NiCO3 [R-3c], +1% uniaxial strain along [11-20]
functional: DFT (PBEsol)
magnetization M: 0.00 Bohr magnetons per atom

Pd [Fm-3m], at 20 GPa
functional: MEAM (force field)
atomic volume: 13.6 Å^3/atom
measured: Pd (Fm-3m) at ambient pressure: volume 14.71 Å³/atom (diffraction)

YAlN2 [No. 187]
functional: SevenNet-l3i5+D3(BJ) (machine-learned potential)
Hill-averaged shear modulus GH: 46.00 GPa
VRH Young's modulus: 125.3 GPa
elastic stiffness coefficient c11: 196.6 GPa
elastic stiffness coefficient c12: 163.3 GPa
elastic stiffness coefficient c13: 98.11 GPa
elastic stiffness coefficient c33: 246.7 GPa

ordered Hf0.5Zr0.25Ti0.25O2 [No. 121], -2% uniaxial strain along [110]
functional: r2SCAN meta-GGA
computed Eg (direct): 3.896 eV

ordered W0.5Mo0.5Se2 [No. 187]
functional: PBE+D3(BJ)
hole effective mass (harmonic mean over directions): 0.881 m₀

3C-silicon carbide [No. 216], +3% uniaxial strain along [110]
functional: DFT (PBEsol)
hole effective mass (harmonic mean over directions): 0.490 m₀
strain-induced change in total energy: 12.46 meV/atom
uniaxial stress (tension positive): 12.64 GPa
measured: unstrained SiC (3C, F-43m): hole mass 0.45 m_e

BaPbRu2O6 [No. 123]
functional: DFT (PBE)
cell parameter a: 4.024 angstrom
lattice constant c: 7.994 angstrom
ρ_calc: 8.245 g/cm^3
average nearest-neighbor distance: 2.165 angstrom

rock-salt hafnium nitride [No. 225]
functional: PET-OMAD-S (machine-learned potential)
atomic volume: 11.4 Å^3/atom
measured: volume 11.53 Å³/atom (diffraction)